## B1 LiCl, ε_biax = +4.5% in the (110) plane, all other strains zero
DFT-PBEsol results
energy relative to the unstrained cell: 14.78 meV/atom
mean in-plane stress, positive in tension: 3.141 GPa

## h-BN (P63/mmc)
GW (G0W0 from PBE) results
computed smallest direct gap: 5.142 eV
measured: BN (hexagonal (layered), P63/mmc): smallest direct gap = 6.42 eV (film, 300 K, photocurrent excitation spectroscopy)